DFT results

crystal & space group & case & theory & remark & result & expt. \\
\hline
tetragonal TaNbGa6 & P4/mmm & biaxially strained by -1.5% in the (001) plane & PET-OMat-S (machine-learned potential) & - & volume 16 Å³/atom & - \\
orthorhombic Pb2STe & Pmm2 & - & DFT-PBE & - & mean electron mass 0.21 m_e & - \\
orthorhombic HfZr3O8 & C222 & - & DFT-PBEsol & - & bulk modulus 187 GPa & - \\
rhombohedral BeAu4S6 & R-3m & - & RPBE+D3 & - & density of states within about 0.4 eV of the Fermi level 0.319 states/eV per atom & - \\
rhombohedral KTaS3 & R3m & - & AM05 & - & calculated smallest direct gap 1.711 eV & - \\
tetragonal BaZrO2I2 & P4mm & - & SevenNet-0+D3(BJ) (machine-learned potential) & - & bulk modulus 35 GPa & - \\
cubic VOs2Al & Fm-3m & - & DFT (LDA) & without LO-TO splitting & top optical phonon 357 cm-1 & - \\
monoclinic CoZrNi2Si4 & Pm & - & DFT-PBEsol & - & mean distance from the Zr site to its 10 nearest neighbours 2.759 Å & - \\
orthorhombic PdNiGeSi & Pmn21 & - & DFT-r2SCAN & - & density of states within about 0.2 eV of the Fermi level 0.242 states/eV per atom & - \\
tetragonal CrFeZnGa & P4mm & - & DFT-PBE & - & net moment 1.2 μB/atom & - \\
monoclinic RbKDy2S4 & C2/m & - & DFT-PBE & - & shortest distance from K to its first shell of neighbours 3.260 Å; longest distance from K to its first shell of neighbours 3.283 Å & - \\
LaTiNO2 & I212121 & - & DFT-PBEsol & - & energy of formation -2.8 eV/atom & - \\
trigonal Cu6SeS5 & P3m1 & P = 3 GPa & r2SCAN+SOC & - & density of states within about 0.4 eV of the Fermi level 0.311 states/eV per atom & - \\
rhombohedral ScAlB2N4 & R3m & - & DFT-PBEsol & - & density 3.491 g/cm³; mean distance to the nearest neighbour 1.682 Å; lattice constant a 2.891 Å; lattice constant c 29.48 Å; mean distance from the Sc site to its 4 nearest neighbours 1.996 Å & - \\
Al & - & biaxially strained by -1.2% in the (110) plane & DFT-r2SCAN & - & density of states at the Fermi level 0.377 states/eV per atom; mean Fermi velocity 14.92 10⁵ m/s & - \\
hexagonal In2MnFeO6 & P-6m2 & - & DFT-PBE & - & lattice constant a 3.392 Å; lattice constant c 12.19 Å; density 5.967 g/cm³; mean distance to the nearest neighbour 2.018 Å; shortest distance from O to its first shell of neighbours 1.921 Å; longest distance from O to its first shell of neighbours 2.203 Å & - \\
rock salt RbBr & - & P = 1 GPa & DFT-r2SCAN & - & lattice constant a 6.788 Å; density 3.512 g/cm³; mean distance to the nearest neighbour 3.394 Å; shortest distance from Br to its first shell of neighbours 3.394 Å; longest distance from Br to its first shell of neighbours 3.394 Å; change in volume -5.884 % & RbBr (face-centred cubic, Fm-3m) at ambient pressure: density = 3.35 g/cm³; RbBr (fcc, Fm-3m) at ambient pressure: a = 6.889 Å (298 K) \\
CaCu5-type YCu5 & P6/mmm & biaxially strained by -1% in the (0001) plane & DFT-r2SCAN & - & strain normal to the (0001) plane 0.870 % & - \\
trigonal Sn3S4Se2 & P-3m1 & - & HSE06@PBE & - & calculated band gap 1.2 eV & - \\
cubic Nb6PtAu & Pm-3 & - & DFT-r2SCAN & - & volume 17 Å³/atom & - \\
In3GaP4 & Pmm2 & +3% biaxial strain in the (001) plane, other dimensions held & PET-MAD-S 1.6 (machine-learned potential) & - & energy relative to the unstrained cell 19.08 meV/atom; mean in-plane stress, positive in tension 3.966 GPa & - \\
tetragonal AgIn3 & I4/mmm & biaxially strained by -2% in the (001) plane & DFT-PBEsol & - & volume 22 Å³/atom & - \\
hexagonal La2VMoN4 & P-6m2 & biaxially strained by +3% in the (0001) plane & DFT-PBE & - & density of states within about 0.2 eV of the Fermi level 0.444 states/eV per atom; energy relative to the unstrained cell 13.68 meV/atom; mean in-plane stress, positive in tension 5.463 GPa & - \\
delafossite LaCuO2 & R-3m & - & DFT-PBEsol & - & volume 18 Å³/atom & volume = 18.10 Å³/atom (diffraction) \\